Q: What does DFT-LDA give for rutile SnO2 (P42/mnm) (at 6 GPa)?
A: The electron effective mass is 0.21 m0.
When SnO2 (P42/mnm) at ambient pressure is measured, the electron mass is 0.3 m_e (density-of-states).

Q: What does DFT (PBEsol) give for CuAu-ordered Ga0.5Al0.5N?
A: The Voigt–Reuss–Hill shear modulus is 111.5 GPa, the Young's modulus (Voigt–Reuss–Hill average) is 280.8 GPa, the stiffness matrix element C11 is 381.9 GPa, the stiffness matrix element C12 is 51.10 GPa and the stiffness matrix element C13 is 152.0 GPa.

Task: estimate the MACE-MPA-0 (machine-learned potential) result for kotulskite (PdTe).
Answer: average volume per atom 22.4 Å³/atom
When it is measured, the volume is 21.17 Å³/atom (diffraction).

Task: estimate the optB88-vdW result for KAuF4 (potassium gold fluoride) (I4/mcm, tetragonal).
Answer: calculated electronic band gap 2.27 eV